Calculated properties

Formula & Space group & System & Theory & Remark & Result & experimental value \\
\hline
CsCuZnSe₂ & Cmme & - & MACE-MPA-0 (machine-learned potential) & without LO-TO splitting & highest phonon wavenumber at q = 0 (without LO–TO splitting) 287 1/cm & - \\
Ca₃In₂O₆ & I4/mmm & at 6 GPa & r2SCAN+D4 & - & cell volume per atom 14 Å³/atom & - \\
Ge₂Pb₃ZnO₆ & P4mm & - & r2SCAN+rVV10 & - & electron band mass 0.47 m0 & - \\
FeRh₂Al & P4/mmm & - & PET-OMat-S (machine-learned potential) & - & second-order elastic constant C44 112.4 GPa; Poisson's ratio (Voigt–Reuss–Hill average) 0.301; speed of sound (longitudinal, polycrystalline) 5.804 km s⁻¹; isotropic aggregate VS 3.098 km s⁻¹; elastic-constant Debye temperature TD 432.1 K & - \\
AgBiSiSe₄ & I4̄ & - & WC & - & cell volume per atom 26 Å³/atom & - \\
SnGe3STeSe2 & Amm2 & - & PET-MAD-S 1.6 (machine-learned potential) & - & maximum phonon frequency at Γ (simulation cell) 232.9 1/cm & - \\
HgSbAs & P3m1 & - & optB88-vdW & doubtful: it includes the strain energy of another functional's geometry & enthalpy of formation 0.0 eV per atom & - \\
TiSb3P & Pm & +3% uniaxial strain along [010] & optPBE-vdW & - & electronic density of states near the Fermi level (within about 0.2 eV) 0.731 states/eV per atom; strain-induced change in total energy 4.548 meV atom⁻¹; σ (uniaxial, tension positive) 1.137 GPa & - \\
BaSrGe₂Se₄ & P2/m & - & optB88-vdW & - & calculated lowest direct bandgap 1.374 eV & - \\
KReBr₆ & R3̄ & -3% biaxial strain in the (0001) plane & AM05 & - & electronic density of states near the Fermi level (within about 0.2 eV) 0.612 states/eV per atom; spin polarization around the Fermi energy 99.77 %; largest on-site spin moment 1.534 μ_B & - \\
SnGeTe3 & P-31m & -3% biaxial strain in the (0001) plane, other dimensions held & rev-vdW-DF2 & - & electronic density of states near the Fermi level (within about 0.2 eV) 0.332 states/eV per atom; strain-induced change in total energy 15.32 meV atom⁻¹; mean in-plane stress σ∥ (positive = tensile) -2.757 GPa & - \\
TaMoCo6 & I4mm & - & EAM (force field) & - & lowest Γ-point phonon frequency excluding acoustic modes (imaginary reported as negative) 116.7 1/cm & - \\
AuInSnTe₄ & I4̄ & - & evGW0@r2SCAN & - & calculated energy band gap 0.9 eV & - \\
BeHg₃S₄ & I4̄2m & - & HSE06 & - & calculated energy band gap 1.4 eV & - \\
Na₃CrH₆ & C2/m & -0.5% biaxial strain in the (001) plane & PBEsol & - & cell volume per atom 11 Å³/atom & - \\
AlB2-type vanadium diboride & P6/mmm & on the lattice of MnB2 & PBEsol & - & calculated energy band gap 0.0 eV & unstrained VB2 (P6/mmm): band gap = 0 eV (a metal, no gap) \\
SrVO₂H & P4/mmm & - & rSCAN & - & calculated energy band gap 0.3 eV & - \\
A-type Y2O3 & P-3m1 & -2.4% uniaxial strain along [1-100] & PBEsol0 & - & calculated lowest direct bandgap 6.665 eV & unstrained Y2O3 (Ia-3): band gap = 5.6 eV (approximate value) \\
Bi₆O₈Te & R3̄ & - & evGW0@r2SCAN & - & calculated lowest direct bandgap 2.935 eV; median ħω of optical transitions 5.686 eV & - \\
La2P & I4/mmm & - & r2SCAN & - & enthalpy of formation -1.1 eV per atom & - \\
Y₃Pt₃Sn & Cmcm & - & r2SCAN & doubtful: it relaxed to a cell whose proportions differ from the given one's by over 8% & enthalpy of formation -1.2 eV per atom & - \\
Ca₂ZnSn₂ & C2/m & - & rVV10 & doubtful: it includes the strain energy of another functional's geometry & enthalpy of formation -0.5 eV per atom & - \\
TiNb₂Si₃Ge₃ & C2 & - & SevenNet-l3i5 (machine-learned potential) & - & enthalpy of formation -0.5 eV per atom & - \\
NbCo₂NiSi₅ & P3m1 & +0.5% uniaxial strain along [1-100] & PBEsol & - & electronic density of states near the Fermi level (within about 0.2 eV) 0.238 states/eV per atom; strain-induced change in total energy 0.180 meV atom⁻¹; σ (uniaxial, tension positive) 1.055 GPa & - \\
wurtzite magnesium sulfide & - & - & HSE06 & - & a 4.026 Å; c-axis lattice parameter 6.445 Å; density 2.069 g/cm^3; average nearest-neighbor distance 2.448 Å & MgS (Fm-3m): density = 2.66 g/cm³ (calculated from X-ray cell) \\
C3H12GaN & R3m & at 8 GPa & LDA & - & cell volume per atom 6 Å³/atom & C3H12GaN (R3m) at ambient pressure: volume = 9.78 Å³/atom (150 K, diffraction) \\
In₄AlSb₄As & I4̄m2 & - & MACE-MPA-0 (machine-learned potential) & - & lowest Γ-point phonon frequency excluding acoustic modes (imaginary reported as negative) 37.92 1/cm & - \\
RhAu8 & I4/mmm & -1.5% uniaxial strain along [001] & SOGGA & - & cell volume per atom 16 Å³/atom & - \\
KBaMo6S6 & P-6 & - & r2SCAN & - & cell volume per atom 21 Å³/atom & - \\
Ba2TiSnS6 & P4mm & -0.8% biaxial strain in the (001) plane & r2SCAN & - & a 6.660 Å; c-axis lattice parameter 5.819 Å; density 4.076 g/cm^3; average nearest-neighbor distance 2.517 Å; d_min(Ti–first shell) 2.200 Å; d_max from Ti to its first coordination shell 2.416 Å & - \\
molybdenum trioxide-II & - & -1.5% biaxial strain in the (001) plane, other dimensions held & MS-B86bl & - & calculated energy band gap 1.9 eV & unstrained MoO3 (Pnma): band gap = 2.9 eV (direct) \\
B2 CoAl & Pm-3m & - & HSE06 & - & calculated energy band gap 0.0 eV & band gap = 0 eV (metallic, no gap) \\